Calculated properties

formula & symmetry & case & expt. & functional & calculated largest energy gap near the Fermi level [eV] & calculated energy of the lowest unoccupied state relative to the highest occupied state [eV] \\
\hline
Sc3In2N5 & R-3m & S substituting for N (next to 3 In and 3 Sc), 6.67% S & - & DFT (PBEsol) & 0.619 & 0.000 \\
Bi2In2As3Br3 & - & neutral bromine vacancy (VBr) (site 3 of 3) in a sheet, 20-atom supercell & - & rVV10 & 0.272 & 0.000 \\
GeBi2Sb2Te7 & P3m1, No. 156 & neutral tellurium vacancy (VTe) (site 5 of 7), 36-atom supercell & - & HSE06@PBE & 0.492 & 0.492 \\
Mg2ZnO3 & I4/mmm, No. 139 & nitrogen replacing oxygen (NO) (next to 2 Mg and 4 Zn), +0.75% equibiaxial strain parallel to (001), N doping level 16.7% & - & hybrid DFT (HSE06) & 3.058 & 0.000 \\
ordered CdSe0.2Te0.8 & Cm, No. 8 & - & CdSe0.2Te0.8 (alloy, F-43m): band gap = 1.43 eV (photoluminescence) & DFT (r2SCAN) & 0.824 & 0.824 \\
lead(II,IV) oxide & P4_2/mbc, No. 135 & - & band gap = 2.14 eV (red lead) & HSE06@PBE & 2.005 & 2.005 \\
In2SeS2 & Cc, No. 9 & chlorine replacing selenium (ClSe), dopant: Cl, 25% & - & DFT (r2SCAN) & 1.428 & 0.000 \\
CaTi4P6O24 & R-3 & neutral Ti interstitial, 35-atom cell & - & DFT (PBE) & 2.779 & 0.019 \\